We ran r2SCAN on W2MoN3 (P3m1) and found that its density of states within about 0.4 eV of the Fermi energy is 0.639 states/eV per atom.
When a (0001)-oriented α-gallium(III) oxide surface (9.1 Å film) is calculated with LDA, the conduction band minimum below the vacuum level is 4.6 eV. As measured, Ga2O3 (C2/m) has an electron affinity of 4 eV (approximate).
We ran LDA (VWN) on a (110)-oriented zinc-blende boron phosphide surface (F-43m, cubic) (7.9 Å film) (remark: doubtful: it includes the strain energy of another functional's geometry) and found that its surface energy per unit area is 2.4 J m⁻².
We ran vdW-DF2 on the (11-20) surface of Na3Cl2I (P-3m1) (8.5 Å film) (remark: doubtful: it includes the strain energy of another functional's geometry) and found that its surface energy per unit area is 0.3 J m⁻².
We ran PBEsol on ordered Sn0.25Ge0.5Si0.25O2 (C2, monoclinic) and found that its unit cell dimension a is 7.041 angstrom, its cell length b is 7.015 angstrom and its lattice constant c is 7.415 angstrom.
We ran PBE on fluorite-type Al2Cu and found that its density of states within about 0.4 eV of the Fermi energy is 0.288 states/eV per atom.
When a (11-20)-oriented zinc silicon nitride surface (P3m1, trigonal) (7.6 Å film) is calculated with HSE06@PBE, the theoretical band gap Eg is 2.5 eV.
When the neutral indium vacancy (next to 1 Ga and 3 Se) in ordered In0.5Ga0.5S0.75Se0.25 (P3m1, trigonal) (32-atom cell) is calculated with r²SCAN+D3(BJ) (remark: doubtful: the moment doesn't fit the electron count, so bands are partly filled on this k-mesh), the total spin moment ms of the cell is 0.765 Bohr magnetons and the maximum local spin moment is 0.168 Bohr magnetons.
We ran PBEsol on zinc-blende CdSe (F-43m) and found that its unit cell dimension a is 6.095 angstrom. Experiment gives CdSe (F-43m) a = 6.05 Å (sphalerite, 298 K).
When CGe5Si2 (P3m1, trigonal) is calculated with PET-OMAD-S (machine-learned potential), the mean atomic volume is 19 Å³/atom.
We ran r2SCAN on a neutral calcium-on-germanium antisite defect in Ca2GePd3 (R-3m, rhombohedral) (24-atom cell) and found that its average displacement of first-nearest-neighbor atoms away from the defect site is 0.105 angstrom and its maximum host-atom displacement is 0.119 angstrom.
We ran r2SCAN on a (100)-oriented CoGeNiSi surface (P2_1, monoclinic) (13.5 Å film) and found that its density of states within about 0.2 eV of the Fermi energy is 0.505 states/eV per atom.
We ran r2SCAN on a (100)-oriented ordered PbS0.5Se0.5 surface (P4/nmm, tetragonal) (6.4 Å film) and found that its valence band maximum below the vacuum level is 4.7 eV.
When germanium replacing silicon in titanium monosilicide (Cmmm, orthorhombic) (under +1.2% of biaxial strain in the (100) plane, 25% Ge) is calculated with PBEsol, the unit cell dimension a is 3.617 angstrom, the cell length b is 4.176 angstrom, the lattice constant c is 3.831 angstrom, the ⟨d⟩ from the doped site to its 12 NNs is 2.743 angstrom and the relative variation of the volume per atom is 1.290 %.
We ran PBE on Ti2SnCN2 (P3m1) and found that its density of states within about 0.4 eV of the Fermi energy is 0.259 states/eV per atom.
When a (110)-oriented Heusler Au2InLu surface (4.9 Å film) is calculated with r2SCAN (remark: doubtful: it includes the strain energy of another functional's geometry), the surface energy per unit area is 1.0 J m⁻².
When a (11-20)-oriented GaO3Sc surface (R3c, rhombohedral) (10.3 Å film) is calculated with PBEsol, the mean nearest-neighbour distance is 1.905 angstrom, the film thickness measured between the outermost atomic centers is 9.436 angstrom and the shortest nearest-neighbor distance is 1.791 angstrom.
We ran LDA on In2Ga2AlP5 (R3m) (remark: doubtful: it includes the strain energy of another functional's geometry) and found that its heat of formation is -0.3 eV atom⁻¹.
When zinc replacing aluminum (site 2 of 4) in Ag2Al9Cu (P4/mmm, tetragonal) (1 in 36) is calculated with PBEsol, the density of states within about 0.4 eV of the Fermi energy is 0.365 states/eV per atom.
We ran AM05 on a (100)-oriented ordered PbS0.8Se0.2 surface (Immm, orthorhombic) (6.4 Å film) and found that its WF is 4.2 eV.
We ran RPBE on a neutral germanium-on-platinum antisite defect (next to 4 Ge and 2 Si) in ordered PtGe0.5Si0.5 (P4mm, tetragonal) (32-atom cell) and found that its density of states within about 0.4 eV of the Fermi energy is 0.309 states/eV per atom.
We ran r²SCAN+rVV10 on manganese thiochromite (I4_1/amd, tetragonal) and found that its maximum local spin moment is 4.257 Bohr magnetons. Measurements on MnCr2S4 (Fd-3m) find an ordered moment of 4.7 μB (powder, for Mn, 4.2 K, neutron diffraction).
We ran PBEsol on the (100) surface of Zn3SSe2 (Cmc21) (5.9 Å film) and found that its conduction band minimum below the vacuum level is 3.6 eV.
We ran PBE on a (010)-oriented B2FeNi surface (Amm2, orthorhombic) (4.4 Å film) and found that its net spin moment is 0.4 μB/atom.
We ran PBE on AgK2NbS4 (Fddd, orthorhombic) and found that its heat of formation is -1.0 eV atom⁻¹.
When the (0001) surface of alpha-quartz SiO2 (P3221) (7.4 Å film) is calculated with HSEsol, the theoretical Eg (direct) is 5.133 eV. Experiment gives bulk SiO2 (P42/mnm) an optical gap of 8.75 eV (single crystal, 290 K, optical absorption threshold).
We ran r²SCAN+rVV10 on a neutral aluminum-on-gallium antisite defect in AlAsGaN (R3m, rhombohedral) (28-atom cell, from the pure elements) (remark: doubtful: it includes the strain energy of another functional's geometry) and found that its defect formation energy is -0.7 eV.
We ran PET-OMat-S (machine-learned potential) on the neutral tantalum vacancy in ordered Ta0.5Nb0.5C (P3m1, trigonal) (36-atom cell, from the pure elements) and found that its defect formation energy is 4.8 eV.
When ordered VAs0.5P0.5 (Amm2, orthorhombic) is calculated with optB88-vdW, the density of states within about 0.4 eV of the Fermi energy is 0.822 states/eV per atom and the enthalpy of mixing ΔH_mix from the P63/mmc end members VP and VAs is 8.920 meV atom⁻¹.
We ran PBEsol on Al8Co3Cu3Ni2 (Pmm2, orthorhombic) and found that its ρ_calc is 6.073 g/cm³, its mean nearest-neighbour distance is 2.469 angstrom, its unit cell dimension a is 2.858 angstrom, its cell length b is 5.809 angstrom, its lattice constant c is 11.54 angstrom and its mean bond length at the Ni site for 14-fold coordination is 2.651 angstrom.
When a (100)-oriented Cu2LaSi2 surface (I4/mmm, tetragonal) (8.3 Å film) is calculated with PBEsol, the WF is 3.9 eV.
We ran PBEsol on ordered Sn0.25Si0.75 (P2_1/m, monoclinic) and found that its mean bond length at the Sn site for 4-fold coordination is 2.632 angstrom.